* InGa$_2$AlAs$_4$ [P$\bar{4}$m2, tetragonal], ε_[100] = -1.2%, uniaxial: GGA-PBEsol c 11.62 Å, calculated density 5.053 g/cm^3, average nearest-neighbor distance ⟨d$_{NN}$⟩ 2.474 Å, min. As–1NN distance 2.450 Å, largest As–ligand distance in the first coordination shell 2.599 Å, average strain perpendicular to the loading direction 0.299 %
* zinc-blende aluminum arsenide [F$\bar{4}$3m, cubic], +1.5% biaxial strain parallel to (001): GFN1-xTB (tight binding) atomic volume 21.9 Å³/atom; vs measured: unstrained AlAs (F-43m): volume 22.67 Å³/atom (diffraction)
* V6PN2 [P-31m]: GGA-PBEsol lowest zone-centre optic mode frequency (negative when imaginary) 123.5 cm⁻¹
* Pb$_7$S$_4$Se$_3$ [R$\bar{3}$m, rhombohedral], -3% strain along [11$\bar{2}$0], no Poisson relaxation: GGA-PBEsol E(ε) − E(0) 7.883 meV atom⁻¹, uniaxial stress (tension positive) -3.164 GPa
* ZrAsBr, nanosheet, biaxial in-plane strain ε = +2%: HSE calculated E$_g$^dir 2.707 eV
* TiMo$_3$ [Cmmm, orthorhombic], lattice fixed to that of WMo$_3$: DFT-LDA density of states within about 0.2 eV of the Fermi energy 0.864 states/eV per atom, average electron speed at the Fermi level 4.597 10⁵ m/s
* W$_3$Ge$_2$Si$_4$ [Fmm2, orthorhombic]: GGA-PBEsol density of states within about 0.2 eV of the Fermi energy 0.124 states/eV per atom
* Hf$_3$N$_2$O$_3$ [Cmcm, orthorhombic]: GGA-PBE atomic volume 14.1 Å³/atom